[r2SCAN+D3(BJ)] CuC2N3 (space group Cmcm, orthorhombic), (001) biaxial strain, ε = -2%: computed bandgap energy = 2.2 eV
[PET-OMat-S (machine-learned potential)] MgSc2Pd3 (space group P4/mmm, tetragonal): ΔH_f = -0.8 eV per atom
[LDA] Ga2AlN3 (space group C2221, orthorhombic): computed minimum vertical band gap = 2.650 eV; vs experiment: Ga2AlN3 (alloy, P63mc): band gap 4.09 eV (film, photoluminescence peak)
[GGA-PBEsol] RbLiMgO2 (space group C2/m, monoclinic) (remark: without LO-TO splitting): maximum zone-center phonon frequency (no LO-TO splitting) = 600 cm⁻¹
[optB88-vdW] ThCr2Si2-type LaCo2P2, P = 6 GPa: cell volume per atom = 15 Å³ per atom
[r²SCAN] Cu2HgGeS2Te2 (space group C2, monoclinic): G_H = 25.21 GPa, VRH Young's modulus = 66.51 GPa, ν_VRH = 0.319, polycrystalline longitudinal elastic wave velocity v_l = 3.905 km/s, aggregate shear-wave velocity V_S = 2.012 km/s, Debye characteristic temperature from elastic data = 232.6 K
[LDA] Ti2Mo2CN (space group Imm2, orthorhombic): near-Fermi-level density of states (DOS, window half-width ≈ 0.2 eV) = 0.727 states/eV per atom
[GGA-PBEsol] NbCo3 (space group Fmmm, orthorhombic): cell volume per atom = 12 Å³ per atom
[PET-MAD-S 1.6 (machine-learned potential)] SrClBr (space group R-3m, rhombohedral), +1% biaxial (11-20) strain at constant perpendicular cell length: strain-induced change in total energy = 1.410 meV atom⁻¹, avg. in-plane stress (+ = tension) = 0.707 GPa
[HSE] NaCl-type CdSe, (001) biaxial strain, ε = +2% (remark: doubtful): computed minimum vertical band gap = 1.766 eV; vs experiment: unstrained CdSe (hexagonal, P63mc): band gap 1.8 eV
[GGA-PBEsol] CdCuSi (space group F-43m, cubic): electron-phonon resistivity at 300 K = 9 μΩ·cm
[vdW-DF3-opt2] AlAgZn (space group P-6m2, hexagonal): ΔH_f = 0.1 eV per atom
[LDA] GaF (space group Imma, orthorhombic): lowest zone-center optical phonon frequency (negative if imaginary) = 77.65 cm⁻¹
[optB88-vdW] Mo3S2Se3Te (space group Cm, monoclinic) (remark: doubtful: it includes the strain energy of another functional's geometry): ΔH_f = -0.7 eV per atom
[LDA] ordered Sn0.1Ge0.3Si0.6 (space group Imm2, orthorhombic), (100) biaxial strain, ε = +3%: lowest zone-center optical phonon frequency (negative if imaginary) = 60.90 cm⁻¹
[LDA] In2AlGaTe4 (space group I-42m) (remark: doubtful: it includes the strain energy of another functional's geometry): ΔH_f = -0.3 eV per atom
[PET-MAD-S 1.6 (machine-learned potential)] InAl2N3 (space group I-4m2, tetragonal), uniaxially strained by +1.5% along [110]: direction-averaged lattice contribution to the thermal conductivity at room temperature = 93.30 W m-1 K-1, κ_lat ⊥ c at room temperature = 113.5 W m-1 K-1, average κ_L at room temperature (isotopically pure) = 93.91 W m-1 K-1
[GGA-PBEsol] Y3Zn2Ga (space group P-3m1, trigonal): cell volume per atom = 22 Å³ per atom
[LDA (VWN)] YNiHgGe2 (space group I-4m2, tetragonal): near-Fermi-level density of states (DOS, window half-width ≈ 0.2 eV) = 0.265 states/eV per atom
[r2SCAN+rVV10] SnSe2 (space group R-3m, rhombohedral), P = 3 GPa: cell volume per atom = 25 Å³ per atom; vs experiment: SnSe2 (P-3m1) at ambient pressure: volume 25.64 Å³/atom (diffraction)
[HSE] ordered Hg0.8Zn0.2Se0.4Te0.6 (space group R3m, rhombohedral), -3% biaxial (11-20) strain at constant perpendicular cell length: computed bandgap energy = 0.0 eV
[SevenNet-l3i5 (machine-learned potential)] La2Ni3Ge (space group P-6m2, hexagonal): ΔH_f = -0.5 eV per atom
[HSE] RaSrSTe (space group R3m, rhombohedral): computed minimum vertical band gap = 2.982 eV, direction-averaged hole mass m_h (harmonic mean) = 0.498 m0
[HSE] Ruddlesden–Popper Cs2CdCl4 (space group I4/mmm): cell volume per atom = 35 Å³ per atom; vs experiment: volume 33.36 Å³/atom (diffraction)